First-principles data

Ba₂VInAl₂S₈ (P4̄2m, No. 111) was studied in DFT (r2SCAN), where its shear modulus (VRH average) equals 16.95 GPa, its Young's modulus E in the Hill approximation equals 43.50 GPa, its elastic modulus C11 equals 55.54 GPa, its elastic modulus C12 equals 17.09 GPa, its elastic modulus C13 equals 16.99 GPa and its elastic modulus C33 equals 95.39 GPa. Within DFT (LDA), CuTiNS (R3̄m, No. 166) (at p = 16 GPa) is found to have a D(E) averaged from about 0.2 eV below to about 0.2 eV above E_F of 0.098 states/eV per atom. Ba₂ScTaO₆ (P4/mmm, No. 123) (uniaxial strain ε = -1% along [001]) was studied in DFT (LDA), where its V/N equals 13.4 A^3/atom. Within DFT (PBEsol), Cr3NbZr2N6 (P3m1) is found to have a D(E) averaged from about 0.4 eV below to about 0.4 eV above E_F of 0.423 states/eV per atom, a spin polarization near the Fermi level of 15.59 % and a largest single-site spin moment (m_max) of 2.368 μB. Within hybrid DFT (HSE06), ThCr2Si2-type BaPd2As2 (I4/mmm) is found to have a V/N of 20.9 A^3/atom. Within HSE12, IrCo₅Ag₂ (Amm2, No. 38) is found to have a calculated E_gap of 0.00 eV. Within DFT (PBEsol), V₈Hg (I4/mmm, No. 139) is found to have a V/N of 13.7 A^3/atom. Within DD-r2SCANH, Sr8SnPbO12 (R-3) is found to have a calculated lowest direct bandgap of 4.879 eV and a median of the energy distribution of optical transitions of 11.07 eV. Within r2SCAN+D3(BJ), TaNb2S3Se3 (P3m1) is found to have a formation enthalpy of -1.09 eV atom⁻¹. Within DFT (r2SCAN), HfNbSe₄ (P3̄m1, No. 164) (remark: doubtful: it includes the strain energy of another functional's geometry) is found to have a formation enthalpy of -1.23 eV atom⁻¹. Within DFT (LDA), TiPt₃S₃Te₄Se (Cm, No. 8) (+2.4% (100) biaxial strain) is found to have a D(E) averaged from about 0.4 eV below to about 0.4 eV above E_F of 0.354 states/eV per atom. Within DFT (r2SCAN), GaInAs₂ (Pmc2₁, No. 26) is found to have a formation enthalpy of -0.40 eV atom⁻¹. Within PET-OMat-S (machine-learned potential), VCrMnGe (F4̄3m, No. 216) (remark: without LO-TO splitting) is found to have an ω_max(Γ) of 278 cm^-1. PdNiF₆ (R3̄, No. 148) (↑↑↓↓) was studied in mTASK, where its largest single-site spin moment (m_max) equals 1.778 μB. Within DFT (r2SCAN), A15 Nb₃Si (Pm3̄n, No. 223) (uniaxial strain ε = +2.4% along [001]) is found to have a calculated E_gap of 0.00 eV. Experiment gives unstrained Nb3Si (Pm-3n) a band gap of 0 eV (a metal, no gap). Within DFT (r2SCAN), Pb₃Zn₄Te₇ (Cm, No. 8) is found to have a V/N of 35.1 A^3/atom.